Computed values

Compound  Space group  Case  lab value  Method  Volume [Å³ per atom]
TiTaPtAl₃  Amm2, No. 38  -  -  r²SCAN+D3(BJ)-ATM  15.4
In₂Ga₃BSb₆  Pmm2, No. 25  -  -  vdW-DF3-opt2  29.1
PbWF₆  Fm3̄m, No. 225  -  -  DFT (LDA)  20.4
In₂Al₂N₃As  Pmm2, No. 25  -  -  hybrid DFT (HSE06)  15.3
PtBiTe  Pmn2₁, No. 31  -  -  PET-OMAD-S (machine-learned potential)  25.9
SrMoO₄  Cmcm, No. 63  -  SrMoO4 (I41/a): volume 14.55 Å³/atom (diffraction)  DFT-PBEsol  16.3
ordered Mg₀.₂₅Hg₀.₇₅Te  I4̄2m, No. 121  -  -  MS-PBEl  35.1
Cu2CdSnSTe3  Cm  at 0.5 GPa  -  DFT-PBEsol  26.8